Computed values

[PBEsol] FeVSe2Te2, sheet, on the lattice of FeVS2Te2 (remark: doubtful): work function = 4.10 eV
[r2SCAN] W₂Si₃Ge (space group Amm2, #38), +0.8% isotropic strain within the (001) plane: longest distance from Si to its first shell of neighbours = 2.689 Å, strain normal to the (001) plane = -0.277 %
[rigid-ion Morse (force field)] SnFe₂BaO₆ (space group R32, #155) (remark: without LO-TO splitting): highest zone-center phonon frequency = 819 cm⁻¹
[PBE] ZnCd₂S₂Se (space group P3m1, #156), +2.25% biaxial strain parallel to (0001), zero out-of-plane strain: mean electron effective mass = 0.11 electron masses
[PBE0] cubic perovskite TiPbO₃: computed smallest direct gap = 3.474 eV
[PBE] InS, freestanding sheet, uniaxial ε = +4.5% along the shortest lattice translation: lowest optical phonon at the zone centre (negative if imaginary) = 41.24 cm⁻¹
[PBE] InAl4P5 (space group R3m), -1% uniaxial strain along [0001] (remark: doubtful: the differences between the cells may be largely numerical noise or rounding): mean electron effective mass = 0.35 electron masses
[rVV10] ZnO (space group P4/mmm), +2.4% biaxial strain in the (001) plane: volume = 15.1 Å³ per atom [observed: unstrained ZnO (P63mc): volume = 11.90 Å³/atom (293 K, diffraction)]
[PBEsol] zinc blende SiGe: volume = 21.4 Å³ per atom
[PBE] Ni₅Sc (space group P6/mmm, #191), uniaxial [0001] strain of -0.8%: net magnetic moment = 0.25 μB per atom
[PBE] AlGa₅As₆ (space group Cm, #8), +1.5% biaxial strain parallel to (001), zero out-of-plane strain: energy relative to the unstrained cell = 5.089 meV/atom, mean in-plane stress, positive in tension = 2.213 GPa
[PBE] Ti₄CaSrPb₂O₁₂ (space group I4/mmm, #139): computed band gap = 1.94 eV
[PBE] AlGa₂As₃ (space group Cm, #8), uniaxial [100] strain of -1.5%: longest distance from As to its first shell of neighbours = 2.500 Å, mean transverse strain = 0.357 %
[PBE] Li2TaNbO6 (space group C2), -0.5% uniaxial strain along [001]: computed band gap = 3.73 eV
[r2SCAN] In2AlBAs4 (space group Cm): formation energy = -0.15 eV per atom
[r²SCAN+rVV10] YbTe (space group Fm-3m): volume = 30.9 Å³ per atom [observed: volume = 32.25 Å³/atom (diffraction)]
[EAM (force field)] NiCoFe₂ (space group P4/mmm, #123), +1% strain along the [001] axis, no transverse cell relaxation (remark: doubtful: it relaxed to a cell whose proportions differ from the given one's by over 8%): energy relative to the unstrained cell = 0.641 meV/atom, uniaxial stress, positive in tension = 1.781 GPa
[PBEsol] Al7P3As2Sb2 (space group R3m) (remark: doubtful: the gap is so narrow that the bands may be inverted): hole mass (harmonic mean over directions) = 0.265 m_e
[r²SCAN+D4] Al4Se3S (space group P3m1): volume = 24.3 Å³ per atom
[HSE06] LiCa2LaTi4O12 (space group I4/mmm): computed smallest direct gap = 3.454 eV
[r2SCAN] V₂NbTaN₄ (space group Pmm2, #25), +3% isotropic strain within the (001) plane: density of states within about 0.2 eV of the Fermi level = 0.079 states/eV per atom
[PET-OMat-S (machine-learned potential)] Cr₂TiGe₆ (space group C222, #21), -4.5% biaxial strain parallel to (001), zero out-of-plane strain: energy relative to the unstrained cell = 59.67 meV/atom, mean in-plane stress, positive in tension = -16.45 GPa
[PBE] ottemannite Sn₂S₃, shear strain of +1.5% between the [010] and [001] directions: computed band gap = 0.44 eV [observed: unstrained Sn2S3 (Pnma): band gap = 1.14 eV (powder, optical measurement)]
[PW91] Ta₂CaSrO₆ (space group P4/mmm, #123) (remark: doubtful: it includes the strain energy of another functional's geometry): formation energy = -2.92 eV per atom